DFT results

| crystal | symmetry | system | functional | remark | result | experiment |
|---|---|---|---|---|---|---|
| PbSnBi2 | P3m1 | +1.5% biaxial strain in the (0001) plane | LDA | - | electronic DOS in a window of about ±0.2 eV centered on the Fermi energy 0.295 states/eV per atom | - |
| monoclinic Co₄GeSi₃ | P2₁ | at the lattice parameters of Pt₄GeSi₃ | r2SCAN | - | electronic DOS in a window of about ±0.4 eV centered on the Fermi energy 0.876 states/eV per atom | - |
| WRu3 | Pm-3m | on the lattice of NbRu3 | r2SCAN+rVV10 | - | calculated VBM–CBM gap 0.00 eV | - |
| rhombohedral AgSbS₂ (silver antimony disulfide) | R3m | - | PET-OMat-S (machine-learned potential) | - | bulk modulus K 54 GPa | - |
| tetragonal Sr₂TiSnO₆ | I4/m | uniaxially strained by -0.8% along [001] | CHGNet 0.3.0+D3(BJ) (machine-learned potential) | - | atomic volume 12.7 Å3/atom | - |
| GaSbSeTe₂ | - | two-dimensional crystal | r2SCAN | - | work function φ 4.98 eV | - |
| trigonal MgZnSe₂ | P3m1 | - | PBE | - | direction-averaged hole mass mh (harmonic mean) 0.347 m_0; Voigt–Reuss–Hill shear modulus 19.37 GPa; modulus of elasticity (Hill average) 51.42 GPa; relative energy E_rel (reference: R3m structure) 0.52 meV atom⁻¹; νH 0.328 | - |
| Zr2Co2AsSb | R3m | - | PBE | - | second-order elastic constant C33 238.8 GPa; second-order elastic constant C44 83.82 GPa | - |
| tetragonal Ti₆PtPd | P4/mmm | - | PET-OMat-S (machine-learned potential) | without LO-TO splitting | highest Γ-point phonon frequency 245 cm^-1 | - |
| CuPt-type InAlP₂ | - | pressurized to 2 GPa | GFN1-xTB (tight binding) | - | atomic volume 23.1 Å3/atom | - |
| orthorhombic Hf₂WTaO₈ | Cmmm | -2% (001) biaxial strain | SevenNet-l3i5 (machine-learned potential) | - | atomic volume 12.4 Å3/atom | - |
| trigonal Ta₂WMoSe₈ | P3m1 | - | LDA | doubtful: it includes the strain energy of another functional's geometry | E_f -0.73 eV/atom | - |
| tetragonal FePt₂Ni | P4/mmm | uniaxially strained by -2% along [001] | PBE | - | electronic DOS in a window of about ±0.2 eV centered on the Fermi energy 0.771 states/eV per atom; mean magnitude of the group velocity on the Fermi surface 3.759 10⁵ m/s; spin polarization P close to the Fermi level -53.82 %; maximum local spin moment 3.111 Bohr magnetons | - |
| cubic NiCu₇ | Fm3̄m | +2% (001) biaxial strain | PBEsol | - | electronic DOS in a window of about ±0.2 eV centered on the Fermi energy 0.331 states/eV per atom; strain energy per atom 3.464 meV atom⁻¹; average of the two in-plane principal stresses (tension taken as positive) 2.568 GPa | - |
| Hf5CrN6 | P4/mmm | - | SCAN | - | electronic DOS in a window of about ±0.4 eV centered on the Fermi energy 0.307 states/eV per atom; spin polarization P close to the Fermi level 7.78 %; maximum local spin moment 2.895 Bohr magnetons | - |
| VNbO4 | Cmmm | - | SevenNet-0 (machine-learned potential) | - | atomic volume 11.7 Å3/atom | - |
| cubic SrScIr₄ | F4̄3m | - | MS2 | - | calculated VBM–CBM gap 0.00 eV | - |
| orthorhombic MnSiN₂ (manganese silicon nitride) | Pna2₁ | magnetic ordering: ferromagnetic | PBEsol | - | magnetic moment per atom 1.25 μB/atom | - |
| 1T-TaS2 | P-3m1 | - | PBE+D3(BJ) | - | atomic volume 18.5 Å3/atom | TaS2 (Fmm2): volume = 35.06 Å³/atom (diffraction) |
| hexagonal TiHfSe₄ | P6̄m2 | - | PBE+D3(BJ) | - | density 6.625 g cm⁻³; mean distance to the closest neighbouring atom 2.626 Å; unit-cell parameter a 3.551 Å; length of lattice vector c 12.45 Å; average distance from the Hf site to its 6 nearest neighbors 2.662 Å | - |
| rutile germanium(IV) oxide | P4₂/mnm | pressurized to 6 GPa | PBEsol | - | effective mass of electrons 0.25 m_0 | - |
| tetragonal Sr₂HfTiO₆ | P4/m | +0.75% (001) biaxial strain | MACE-MPA-0 (machine-learned potential) | - | strain energy per atom 1.336 meV atom⁻¹; average of the two in-plane principal stresses (tension taken as positive) 2.158 GPa | - |
| rutile tungsten(IV) oxide | P4₂/mnm | - | PBEsol | - | density 10.86 g cm⁻³; mean distance to the closest neighbouring atom 1.970 Å; unit-cell parameter a 4.965 Å; length of lattice vector c 2.678 Å; average distance from the W site to its 6 nearest neighbors 2.018 Å | WO2 (monoclinic, P21/c): density = 10.82 g/cm³ (X-ray density) |
| rhombohedral CaFe₂HfO₆ | R32 | pressurized to 6 GPa | PBE | - | electronic DOS in a window of about ±0.2 eV centered on the Fermi energy 0.580 states/eV per atom; spin polarization P close to the Fermi level -48.11 %; maximum local spin moment 2.175 Bohr magnetons | - |